DFT results

Formula	Space group	Case	Theory	Result	experiment
Bi2Se3	-	sheet	rSCAN	calculated smallest direct gap 1.522 eV	-
rhombohedral Pb3HgMgTe5	R3m	+1.6% uniaxial strain parallel to [0001]	PBE	average transverse strain -0.539 %	-
tetragonal LaIrIn5	P4/mmm	-	PBEsol	near-Fermi-level density of states (DOS, window half-width ≈ 0.2 eV) 0.329 states/eV per atom	-
tetragonal La2ScAlO6	I4/m	+1.6% (001) biaxial strain	PBEsol	E(ε) − E(0) 5.507 meV per atom; mean in-plane normal stress in the tension-positive convention 4.779 GPa	-
Al2S3	R3	-	GW (G0W0 from PBE)	calculated smallest direct gap 3.543 eV	Al2S3 (α, P61): band gap = 4.1 eV (300 K)
SiO2	I4/mmm	-	BKS (force field)	atomic volume 17.5 A^3/atom	SiO2 (P3221): volume = 12.57 Å³/atom (diffraction)
monoclinic WMo	P2/m	+3% (001) biaxial strain, out-of-plane dimension fixed	PBEsol	calculated band-gap energy 0.00 eV	-
trigonal NiAl2	P-3m1	-	PBEsol	near-Fermi-level density of states (DOS, window half-width ≈ 0.2 eV) 0.407 states/eV per atom; orientationally averaged unscreened plasma frequency 6.287 eV; intraband plasma energy for polarisation parallel to the basal plane 6.238 eV; bare c-axis plasma frequency ω_p,c 6.383 eV; product of resistivity and electron mean free path, averaged over directions 9.654 10⁻¹⁶ Ω m²; resistivity–mean free path product in the basal plane 10.10 10⁻¹⁶ Ω m²	-